* tetragonal MoTaO4 (space group P-421m, No. 113): HSE calculated direct gap E_g^dir 2.21 eV, crystal density 7.99 g cm⁻³
* Ba3SnGe3Se (space group Fmm2): r²SCAN crystal density 5.26 g cm⁻³, E_coh per atom 4.02 eV atom⁻¹
* rutile HfO2 (space group P42/mnm, No. 136): r²SCAN K_0 227 GPa; vs measured: HfO2 (PbCl2 type, Pnma): bulk modulus = 340 GPa
* monoclinic Nb2CaO6 (space group P21/c, No. 14): HSE calculated direct gap E_g^dir 4.76 eV, calculated band gap in the presence of spin-orbit coupling 4.74 eV
* cubic HgGe20Sb3I3 (space group Pm-3n, No. 223): r2SCAN+rVV10 total magnetic moment per atom 0.00 μB per atom
* tausonite (TiSrO3): r2SCAN+rVV10 average volume per atom 11.8 A^3/atom; vs measured: volume = 11.91 Å³/atom (diffraction)
* (111) cubic double perovskite MoFeSr2O6 surface: r²SCAN WF 3.23 eV
* cubic BiLa3S3 (space group P213, No. 198): r2SCAN+rVV10 shear modulus μ 25 GPa, E-modulus 66 GPa